Computed values

AM05 predicts that ScN (Fm-3m) (at 9 GPa) (remark: without LO-TO splitting) has a top optical phonon of 343 cm-1. Experiment gives ScN (Fm-3m) a highest zone-centre phonon of 340.7 cm⁻¹ (film, spectroscopic ellipsometry).
DFT (PBEsol) predicts that Ag$_2$HgSnSe$_4$ (I$\bar{4}$2m) has a bulk modulus of 54 GPa.
DFT (PBEsol) gives Li$_2$SrTa$_2$S$_7$ (I4/mmm) an energy of formation of -1.2 eV/atom.
PET-MAD-S 1.6 (machine-learned potential) predicts that Rb$_2$Mg$_2$SbBi (P4mm) (uniaxial strain ε = -2% along [001]) has a volume of 34 Å³/atom.
DFT (PBEsol) gives Ca4IBr7 (Cm) a hole mass (harmonic mean over directions) of 1.491 m_e.
DFT (PBEsol) gives ilmenite-type cadmium metastannate (under biaxial strain of +4.5% in the (11$\bar{2}$0) plane) a mean in-plane stress, positive in tension of 7.822 GPa.
PET-OMat-S (machine-learned potential) predicts that Co$_2$Pd$_2$SiGe (P3m1) (remark: doubtful: it relaxed to a cell whose proportions differ from the given one's by over 8%) has an elastic constant C44 of 58.05 GPa.
vdW-DF-cx gives Sr2HfRuO6 (C2/m) a net moment of 0.2 μB/atom.